First-principles data

Calculations on CsMgBr3 (caesium magnesium bromide) [P63/mmc] with r²SCAN+rVV10 yield a V/N of 32 Å^3/atom.
Calculations on Cs2Co2Se2Cl [I4/mmm] with r²SCAN+rVV10 yield a V/N of 26 Å^3/atom.
Calculations on Mg2Si [Fm-3m] with r2SCAN meta-GGA yield a V/N of 21 Å^3/atom. Measurements on it find a volume of 21.34 Å³/atom (diffraction).
Calculations on Rb2IrF6 [P-3m1] with r2SCAN meta-GGA yield a V/N of 16 Å^3/atom. As measured, it has a volume of 16.45 Å³/atom (296 K, diffraction).
Calculations on Ba2ThS6 [I41/amd] with r²SCAN+rVV10 yield a V/N of 26 Å^3/atom. When Ba2ThS6 (P42/nmc) is measured, the volume is 26.68 Å³/atom (100 K, diffraction).
Calculations on CaMnSi [P4/nmm] with r²SCAN+rVV10 yield a V/N of 21 Å^3/atom. Experiment gives it a volume of 20.82 Å³/atom (diffraction).
With r2SCAN meta-GGA, we obtain for TiNbC2 [P4/mmm] a V/N of 11 Å^3/atom.
Calculations on Ni3Sc2O6 [C2/m] with r²SCAN+U yield a V/N of 11 Å^3/atom.
Calculations on Ag2CdO4 [P2/c] with r2SCAN meta-GGA yield a V/N of 14 Å^3/atom.
Calculations on Na2Cr2GeO6 [C2] with DFT (PBE) yield a V/N of 11 Å^3/atom.
With r2SCAN meta-GGA, we obtain for Al17Mo4S32 [Cmm2] a V/N of 18 Å^3/atom.
With r2SCAN meta-GGA, we obtain for HfIrSi [Pnma] a V/N of 16 Å^3/atom.
With HSE06 hybrid DFT, we obtain for NiCrF6 [I4/m] a V/N of 13 Å^3/atom.
With r2SCAN meta-GGA, we obtain for Be4In3Al5S16 [Pm] a V/N of 18 Å^3/atom.
With DFT (PBE), we obtain for ScNi2Si3 [I4/mmm] a V/N of 14 Å^3/atom.
With DFT (PBE), we obtain for CaMg(TeO3)2 [R3] a V/N of 19 Å^3/atom.